First-principles data

## Zn2SSe (P-4m2, No. 115)
HSE06 hybrid DFT results
calculated bandgap: 2.64 eV

## Zn3Mg3N4 (P2/m, No. 10)
GGA-PBE results
conduction-band effective mass: 0.18 m_e

## rock salt ErAs
GGA-PBE results
volume per atom: 24.8 Å^3/atom
experimental value: volume 23.54 Å³/atom (diffraction)

## AlB3N4 (C2/m, No. 12)
AM05 results
conduction-band effective mass: 0.85 m_e

## RbLuSe2 (R-3m, No. 166), +3% uniaxial strain along [0001], other dimensions held
SevenNet-0+D3(BJ) (machine-learned potential) results
strain-induced change in total energy: 5.898 meV/atom
tension-positive uniaxial stress: 2.098 GPa

## GaAlP2 (R3m, No. 160), at 0.5 GPa
GFN1-xTB (tight binding) results
volume per atom: 21.8 Å^3/atom

## ZrW5N6 (P-31m, No. 162), -0.5% uniaxial strain along [1-100]
PW91 results
density of states N(E) averaged over approximately E_F ± 0.4 eV: 0.435 states/eV per atom

## Re3Mn3Pt2 (P-6m2)
PET-OMat-S (machine-learned potential) results
remark: without LO-TO splitting
maximum zone-center phonon frequency (no LO-TO splitting): 240 1/cm

## Al2InGaO6 (P-6m2, No. 187)
GGA-PBEsol results
crystallographic density D_x: 5.116 g/cm3
average nearest-neighbour interatomic distance: 1.973 Å
lattice constant a: 3.245 Å
unit-cell edge length c: 11.90 Å
mean Al-site bond distance (CN = 6): 2.068 Å

## Hg4S2SeTe (P3m1)
GGA-PBE results
remark: doubtful
volume per atom: 30.4 Å^3/atom

## LaLuAl2O6 (R32), +2% uniaxial strain along [0001], other dimensions held
MACE-MPA-0+D3(BJ) (machine-learned potential) results
strain-induced change in total energy: 4.758 meV/atom
tension-positive uniaxial stress: 7.147 GPa

## AlNbC2 (P6_3mc, No. 186), on the lattice of GaNbC2
GGA-PBEsol results
remark: doubtful; without LO-TO splitting
maximum zone-center phonon frequency (no LO-TO splitting): 776 1/cm